DFT results

Compound; Symmetry; Case; Method; Remark; Result; expt.
GaAl5P6; Cm; -0.8% uniaxial strain along [010]; LDA; -; theoretical band gap 1.43 eV; -
CdCl2; R-3m; +1.5% biaxial strain in the (0001) plane; HSE06; -; theoretical smallest direct gap 4.629 eV; unstrained CdCl2 (R-3m): band gap 6.4 eV (single crystal, near-normal-incidence reflectance)
cubic ordered Mg0.25Zn0.75O; P-43m; +1.5% uniaxial strain along [001]; PET-MAD-S 1.6+D3(BJ) (machine-learned potential); -; volume 11.7 Å³ per atom; -
SnMoS4; P-6m2; +1.5% biaxial strain in the (0001) plane; PBE+D3(BJ); without LO-TO splitting; highest zone-center phonon frequency 411 cm⁻¹; -